First-principles data

Crystal; Symmetry; Theory; Theoretical Eg [eV]; observed
9R-BaSiO3; -; DFT-HSE06; 5.32; -
BaBiTaO6; #163; DFT-HSE06; 2.96; -
AgCrSe2; #164; DFT-r2SCAN; 0.30; AgCrSe2 (ordered layered phase, R3m): band gap 0.5 eV (single crystal, optical conductivity from reflectivity)
NaClF5; Cmcm; DFT-HSE06; 0.00; -